Compound & Space group & System & Functional & Remark & Result & observed \\
\hline
Bi3 In1 S6 & R$\bar{3}$m & R$\bar{3}$m-ordered, unlike-pair fraction 0% & rev-vdW-DF2 & - & relative energy E$_{rel}$ (reference: R3m ordering) 5.783 meV per atom & - \\
Ga2 Mg2 S2 Se3 & P$\bar{3}$m1 & - & HSE06+D3(BJ) & - & conduction-band effective mass 0.17 m0 & - \\
Hg3 Se4 Zn1 & Amm2 & - & MACE-MPA-0 (machine-learned potential) & - & bulk modulus 42 GPa & - \\
Cu2 Ga1 Mn1 Se4 & C2 & - & CHGNet 0.3.0 (machine-learned potential) & - & atomic volume 22.4 A^3/atom & - \\
Ti3Ni2Cu & P-3m1 & - & SCAN+rVV10 & doubtful: it includes the strain energy of another functional's geometry & formation energy -0.32 eV atom⁻¹ & - \\
Co3 Pd1 & P$\bar{6}$m2 & - & MACE-MPA-0 (machine-learned potential) & without LO-TO splitting & top zone-centre optical mode 245 cm^-1 & - \\
C$_{14}$H$_{24}$Si$_{2}$ & C2/m & - & r²SCAN+D3(BJ) & - & atomic volume 9.5 A^3/atom & volume = 10.27 Å³/atom (173 K, diffraction) \\
Ni5Au3 & Cmmm & - & HSE06 & doubtful: the cell isn't fully relaxed & electronic density of states near the Fermi level (within about 0.2 eV) 0.294 states/eV per atom; spin polarisation near the Fermi level -23.47 %; highest spin moment of any atom 1.014 Bohr magnetons & - \\
Hf5 Si2 Sn1 & I4/mcm & - & HSE06 & - & calculated band gap 0.00 eV & - \\
Hf2 N4 V1 Zr1 & Pmmm & P = 6 GPa & HISS & - & magnetic moment per atom 0.27 μ_B/atom & - \\
palladium metaarsenate & P$\bar{3}$1m & ε$_{biax}$ = -0.5% in the (10$\bar{1}$0) plane & AM05 & - & electronic density of states near the Fermi level (within about 0.2 eV) 0.442 states/eV per atom & - \\
Cr2 Ga1 Na1 O8 & C2/m & - & PET-MAD-S 1.6+D3(BJ) (machine-learned potential) & without LO-TO splitting & top zone-centre optical mode 1008 cm^-1 & - \\
Ga1 N4 Sc1 Y2 & I$\bar{4}$m2 & - & PET-MAD-S 1.6 (machine-learned potential) & - & lowest q = 0 optical phonon frequency ν$_{opt}$ (minus sign if imaginary) -208.5 cm^-1 & - \\
Ga5 Ru4 Zn1 & P4/mmm & - & PBEsol & without LO-TO splitting & top zone-centre optical mode 239 cm^-1 & - \\
In1 O3 Sn1 & P$\bar{3}$1m & - & vdW-DF3-opt1 & - & direction-averaged hole mass m$_{h}$ (harmonic mean) 0.792 m0 & - \\
Fe2NiPd & P4/mmm & - & LDA & - & atomic volume 11.6 A^3/atom & - \\